Crystal  Symmetry  System  Functional  Remark  Result  lab value
La<sub>8</sub>Ge<sub>5</sub>Sb  I-4, #82  neutral antisite Sb on the Ge sublattice (SbGe) (site 2 of 2), 28-atom supercell, elemental reference states  r²SCAN+SOC  doubtful: it includes the strain energy of another functional's geometry  E<sub>f</sub> -0.78 eV  -
ZrReSe<sub>4</sub>  P-1, #2  neutral Re vacancy (VRe), 36-atom supercell, elemental reference states  r2SCAN  doubtful: it includes the strain energy of another functional's geometry  E<sub>f</sub> 2.83 eV  -
NaYTl2Cl6  R-3  (11-20) surface, 3.8 Å film  r2SCAN  -  surface energy γ 0.34 J/m²  -
SnSi3O8  Immm  -  PBEsol  -  V/N 8.9 Å^3/atom  -
RuLaBa$_2$O$_6$  R-3, rhombohedral  zinc on the ruthenium site (Zn$_\text{Ru}$), 1 of 4 replaced  r2SCAN  not the ground state; doubtful  net spin magnetic moment per cell 8.074 Bohr magnetons  -
Hf<sub>3</sub>Zn<sub>2</sub>(101) slab  P4/mmm, #123  slab thickness = 12.7 Å  optPBE-vdW  -  calculated band gap 0.00 eV  -
Al$_4$Mn$_3$YO$_{12}$  Im-3, cubic  cadmium on the manganese site (Cd$_\text{Mn}$), 1 of 6 replaced  PBEsol  not the ground state  maximum spin magnetic moment on a single atom 3.622 Bohr magnetons  -
AlB<sub>2</sub>N<sub>3</sub>  Pm, #6  C substituting for N (CN) (site 4 of 6), 1 out of 36  TASK  -  net spin magnetic moment per cell 0.996 Bohr magnetons; maximum spin magnetic moment on a single atom 0.380 Bohr magnetons  -
ordered Mg<sub>0.2</sub>Cd<sub>0.2</sub>Zn<sub>0.6</sub>O  Cm, #8  neutral antisite Cd on the Zn sublattice (CdZn) (site 3 of 3), simulation box of 30 atoms  HSE06  -  calculated largest spacing between adjacent energy levels near the Fermi level 2.256 eV; calculated energy gap between occupied and unoccupied states 2.256 eV  -
TiV2Ru  F-43m  neutral Ti vacancy, 32-atom cell  r2SCAN  -  DOS within ~0.4 eV of E<sub>F</sub> 1.171 states/eV per atom  -
Ba<sub>3</sub>IrC<sub>3</sub>N<sub>3</sub>(0001) slab  P6<sub>3</sub>/m, #176  slab thickness = 5.7 Å  r2SCAN  -  surface energy γ 0.56 J/m²  -
Rh<sub>6</sub>NiAl<sub>5</sub>(010) slab  Cmmm, #65  slab thickness = 6.3 Å  HISS  doubtful  work function φ 4.67 eV  -
AuAgSb  F-43m  (110) surface, 9.1 Å film  r²SCAN+SOC  -  work function φ 4.73 eV  -
Sb<sub>2</sub>Te<sub>3</sub>(110) slab  Fdd2, #43  slab thickness = 9.5 Å  HSE12  -  valence band maximum below the vacuum level 4.84 eV  -
tolovkite (IrSbS)  -  Br substituting for S (BrS), 1 out of 8  DSH  doubtful  calculated largest spacing between adjacent energy levels near the Fermi level 1.496 eV; net spin magnetic moment per cell 0.250 Bohr magnetons; maximum spin magnetic moment on a single atom 0.050 Bohr magnetons  -
SnSb11  P3m1  Bi substituting for Sn, 1 in 4  LDA  doubtful: it includes the strain energy of another functional's geometry  substitution energy E<sub>sub</sub> -0.04 eV  -
Zr<sub>2</sub>TiZn<sub>3</sub>(101) slab  P4/mmm, #123  slab thickness = 9.2 Å  HSE06  doubtful: it includes the strain energy of another functional's geometry  surface energy γ 2.03 J/m²  -
K<sub>2</sub>HgCl<sub>4</sub>  C2/m, #12  -  r2SCAN  -  V/N 29.1 Å^3/atom  K2HgCl4 (Pnma): volume = 30.60 Å³/atom (diffraction)
RbBaHgBi(110) slab  F-43m, #216  slab thickness = 11.9 Å  SCAN  -  E<sub>vac</sub> − E<sub>CBM</sub> 2.01 eV  -
InSbSe<sub>2</sub>  R-3m, #166  Br substituting for Se (BrSe), 1 out of 14  mBEEF  doubtful: it includes the strain energy of another functional's geometry  substitution energy E<sub>sub</sub> 0.08 eV  -
SbS2  -  Te substituting for S (next to 1 Sb) in a sheet, 1 in 20  HSE06  doubtful: the cells may differ in a second way, such as a distortion that only some of them made, so their differences needn't come from the stated change  substitution energy E<sub>sub</sub> 0.32 eV  -
SrMg<sub>5</sub>Zn<sub>2</sub>  Immm, #71  neutral Mg vacancy (VMg) (10-fold site), 24-atom supercell, elemental reference states  PBEsol  -  E<sub>f</sub> 1.00 eV  -
TaZn8  I4/mmm  -  HSE06  -  calculated band gap 0.00 eV  -
In2S3  R-3c  -  evGW@r²SCAN  -  calculated largest spacing between adjacent energy levels near the Fermi level 1.569 eV; calculated energy gap between occupied and unoccupied states 1.569 eV  In2S3 (I41/amd): band gap = 2.1 eV